{"formula": "Sr2ZrGeO6", "sg": "P63/mmc", "xc": "r²SCAN", "volume [Å³/atom]": 13}
{"formula": "Ti2Al3NaO9", "sg": "P-3", "xc": "r²SCAN", "calculated least direct gap [eV]": 3.86}
{"formula": "Al2Mg7O10", "sg": "C2/m", "xc": "r2SCANh", "net magnetic moment [μB/atom]": 0.0}
{"formula": "NaSr2IO6", "sg": "P21/c", "xc": "r²SCAN", "formation energy [eV/atom]": -2.0}
{"formula": "Mn2Na11I4Cl11", "sg": "I-4m2", "xc": "r2SCAN+U+rVV10", "net magnetic moment [μB/atom]": 0.0}
{"formula": "Zn2ScLiGe2", "sg": "P-3m1", "xc": "r²SCAN", "density [g/cm³]": 5.54, "cohesive energy [eV/atom]": 3.16, "states at Fermi level [per eV per atom]": 0.174}
{"formula": "NiS2", "sg": "P2_1/c", "case": "NM calculation", "xc": "r2SCAN+rVV10", "density [g/cm³]": 4.13, "cohesive energy [eV/atom]": 4.04, "states at Fermi level [per eV per atom]": 0.046, "measured": "NiS2 (pyrite type, Pa-3): density = 4.437 g/cm³ (X-ray density)"}
{"formula": "La3SbO3F3", "sg": "R3m", "xc": "the learned potential PET-MAD, at its own relaxed structure and not DFT's", "volume in a learned potential, at its own relaxed structure [Å³ per atom]": 18.31, "formation energy in a learned potential, at its own relaxed structures [eV per atom]": -3.721, "energy above rivals in a learned potential, at its own relaxed structures [meV per atom]": 43}
{"formula": "Hf7O11N2", "sg": "C2/m", "xc": "GGA-PBE", "volume [Å³/atom]": 14}
{"formula": "K2CuF4", "sg": "Cmce", "xc": "r2SCAN+rVV10", "volume [Å³/atom]": 15, "measured": "volume = 15.85 Å³/atom (diffraction)"}
{"formula": "VCsOF3", "sg": "P4bm", "xc": "r2SCAN+rVV10", "largest atomic moment [μB]": 0.73, "magnetisation [T]": 0.00, "lead of parallel spins over the best other order [meV per magnetic atom]": -10.5}
{"formula": "NaFr2SbCl6", "sg": "Fm-3m", "xc": "HSEsol", "net magnetic moment [μB/atom]": 0.0}
{"formula": "Fe3Co2K5O10", "sg": "I-4", "xc": "r2SCAN+U", "formation energy [eV/atom]": -1.6}
{"formula": "InMgKSb2", "sg": "Pmc2_1", "xc": "r2SCAN+rVV10", "net magnetic moment [μB/atom]": 0.0}
{"formula": "Os4W7V5", "sg": "P2", "xc": "r²SCAN", "formation energy [eV/atom]": -0.2}
{"formula": "SnMgSrS4", "sg": "Ama2", "xc": "r2SCAN+rVV10", "density [g/cm³]": 3.37, "energy above competing phases [meV/atom]": 34, "cohesive energy [eV/atom]": 4.20}
{"formula": "CrGa2", "sg": "P6/mmm", "xc": "GGA-PBE", "density [g/cm³]": 6.86, "energy above competing phases [meV/atom]": 259, "cohesive energy [eV/atom]": 2.99, "states at Fermi level [per eV per atom]": 0.31}
{"formula": "NiV3H8", "sg": "Pm-3m", "case": "NM calculation", "xc": "r²SCAN", "density [g/cm³]": 5.02, "cohesive energy [eV/atom]": 3.23, "states at Fermi level [per eV per atom]": 0.463}
{"formula": "RbLuCdF6", "sg": "P-3", "xc": "r²SCAN", "volume [Å³/atom]": 14}
{"formula": "PbAl2GeO6", "sg": "R-3", "xc": "HSE", "calculated band gap [eV]": 4.2}
{"formula": "perovskite CrNdO3", "xc": "HSE", "volume [Å³/atom]": 11, "measured": "volume = 11.43 Å³/atom (diffraction)"}
{"formula": "Ba2Mg4PtHg3", "sg": "P4mm", "xc": "r²SCAN", "density [g/cm³]": 7.23, "cohesive energy [eV/atom]": 2.30, "states at Fermi level [per eV per atom]": 0.65}
{"formula": "Cr2FeSe4", "sg": "C2/m", "xc": "r2SCAN+rVV10", "largest atomic moment [μB]": 3.38, "magnetisation [T]": 0.00, "lead of parallel spins over the best other order [meV per magnetic atom]": -32, "measured": "ordered moment = 3.4 μB (monoclinic, for Fe, neutron diffraction)"}
{"formula": "Bi3NaO6", "sg": "C2/m", "xc": "rev-vdW-DF2", "formation energy [eV/atom]": -1.1}